Simulation summary

| Compound | Space group | System | Theory | Result | experiment |
|---|---|---|---|---|---|
| SrAs2O6 | P-31m | - | PBE0@PBE | computed min. direct gap 6.674 eV | - |
| tetragonal Pb2ZnTe3 | I4/mmm | under 2 GPa | DFT (PBE) | volume 30.6 A^3/atom | - |
| monoclinic ZrSiO4 | P21/c | - | PBEsol+U | computed min. direct gap 2.631 eV | - |
| cubic LaAlO3 | - | under 12 GPa | PBE+D4+SOC | volume 10.3 A^3/atom | LaAlO3 (Pm-3m) at ambient pressure: volume = 11.08 Å³/atom (diffraction) |